DFT results

ordered In0.75Ga0.25P (space group #160)
functional: LDA
directional harmonic mean hole mass ⟨1/m_h*⟩⁻¹: 0.134 m0

KMgYN2 (space group #115), P = 3 GPa
functional: WC
directional harmonic mean hole mass ⟨1/m_h*⟩⁻¹: 2.626 m0

ordered In0.75Ga0.25Se0.75S0.25 (space group #156), uniaxial [11-20] strain of +2.4%
functional: PBE+D3(BJ)
lattice parameter a: 3.929 Å
length of lattice vector c: 16.23 Å
volumetric mass density: 5.149 g cm⁻³
mean nearest-neighbour (NN) spacing: 2.584 Å
shortest center-to-vertex distance in the Ga coordination polyhedron: 2.519 Å
maximum distance from Ga to its first-shell neighbors: 2.626 Å

AsFeO3 (space group R3m), +6.75% shear strain between [1-100] and [0001]
functional: PBE
magnetic moment: 0.00 μ_B/atom

Sr2PbTiO6 (space group I4/m)
functional: MACE-MPA-0+D3(BJ) (machine-learned potential)
remark: without LO-TO splitting
top zone-centre optical mode: 724 cm^-1

Pb3Ti2SnO9 (space group #123)
functional: revPBE
electron effective mass: 0.75 m0

Na2CO3 (space group C2/m)
functional: PBEsol
lowest optical phonon frequency at Γ (imaginary shown as negative): -72.32 cm^-1
mean high-frequency relative permittivity: 2.377
directionally averaged long-wavelength refractive index: 1.542
experimental value: refractive index = 1.535 (powder)

spinel CdIn2O4 (space group Fd-3m), -3% biaxial strain in the (110) plane
functional: PBE
volume: 14.0 Å³/atom
experimental value: unstrained CdIn2O4 (Fd-3m): volume = 13.75 Å³/atom (diffraction)

Ru3RhCo2Al6 (space group #65), +0.8% isotropic strain within the (001) plane
functional: r2SCAN+rVV10
calculated E_g: 0.00 eV

PtFe (space group #141)
functional: PBEsol
Drude ħω_p (c-axis component): 5.678 eV
⟨ρλ⟩ (orientational average): 8.974 10⁻¹⁶ Ω m²
resistivity–mean free path product in the basal plane: 9.877 10⁻¹⁶ Ω m²
ρ_0λ along c: 7.586 10⁻¹⁶ Ω m²

rutile GeO2 (space group P42/mnm), +1.5% uniaxial strain along [110]
functional: GW (G0W0 from LDA)
calculated E_g: 3.04 eV
experimental value: unstrained GeO2 (rutile, P42/mnm): band gap = 4.68 eV

ordered MoSe1.75S0.25, two-dimensional structure
functional: HSE06@PBE
remark: doubtful
VBM depth below vacuum: 5.37 eV

CaFe2S4 (space group #141), P = 9 GPa
functional: r²SCAN
remark: doubtful: the average over energy may be far from the value at the Fermi level itself, and can even change the other way
mean density of states in a window of roughly ±0.4 eV centred on E_F: 0.219 states/eV per atom

ordered Ga0.5Al0.5N (space group #156)
functional: r²SCAN
calculated E_g: 3.16 eV

orthorhombic NiGe (space group #62)
functional: rev-vdW-DF2
mean density of states in a window of roughly ±0.2 eV centred on E_F: 0.324 states/eV per atom

KYS2 (space group R-3m)
functional: LDA
formation enthalpy: -2.05 eV per atom

MoSn3S8 (space group #166)
functional: PET-MAD-S 1.6 (machine-learned potential)
formation enthalpy: -0.53 eV per atom

W4Mo3 (space group Fmmm), +0.5% biaxial strain in the (001) plane
functional: EAM (force field)
volume: 15.9 Å³/atom

Pb6SnTe7 (space group #148)
functional: SevenNet-0 (machine-learned potential)
lowest optical phonon frequency at Γ (imaginary shown as negative): 37.39 cm^-1

Cs2Tl2BrCl5 (space group I4mm), -3.6% uniaxial strain along [100], other dimensions held
functional: PBEsol
remark: doubtful
directional harmonic mean hole mass ⟨1/m_h*⟩⁻¹: 0.521 m0

rhombohedral In2O3
functional: r²SCAN
formation enthalpy: -1.86 eV per atom
experimental value: formation enthalpy = -925.92 kJ/mol (α, 298 K)

Ac2ZnSn (space group #225), -0.5% isotropic strain within the (001) plane
functional: MACE-MPA-0 (machine-learned potential)
remark: without LO-TO splitting
top zone-centre optical mode: 103 cm^-1

Hg5Se4Te (space group I-4m2), -1% uniaxial strain along [001]
functional: LDA
strain energy E_s: 0.178 meV atom⁻¹
uniaxial stress σ (positive in tension): -0.196 GPa

La2CoAlO6 (space group P4/mmm)
functional: PBEsol
remark: doubtful
maximum local spin moment: 1.073 μ_B

Ga3P2As (space group #156)
functional: PET-OMAD-S (machine-learned potential)
bulk modulus B_0: 73 GPa

LaOBiS2, two-dimensional structure
functional: PBEsol
calculated E_g: 0.82 eV

InSbSe3, sheet
functional: PBE
remark: without LO-TO splitting
top zone-centre optical mode: 201 cm^-1

WMo2VS8 (space group #156), +3% biaxial strain parallel to (0001), zero out-of-plane strain
functional: PBE+D3(BJ)
magnetic moment: 0.07 μ_B/atom

In3AlN3As (space group R3m)
functional: PBE
volume: 17.3 Å³/atom

fergusonite YTaO4 (space group #15)
functional: PBE
remark: doubtful: it includes the strain energy of another functional's geometry
formation enthalpy: -3.33 eV per atom
experimental value: formation enthalpy = -2067 kJ/mol (powder, 298 K, oxide melt solution calorimetry)

AuAg7InSn (space group #6), uniaxial [001] strain of -0.8%
functional: r²SCAN
volume: 18.9 Å³/atom

PdSe2, two-dimensional structure
functional: r²SCAN
electron affinity χ: 4.04 eV